DFT results

Within PBE, BaCuDy$_2$O$_5$ [No. 62] (remark: 4f moments left out) is found to have a spin moment at the Cu site of 0.54 μ_B.

Measurements on KCuF3 (I4/mcm) find an ordered moment of 0.49 μB (for Cu, neutron diffraction). Within r²SCAN0, perovskite KCuF3 [I4/mcm] is found to have a spin moment at the Cu site of 0.84 μ_B.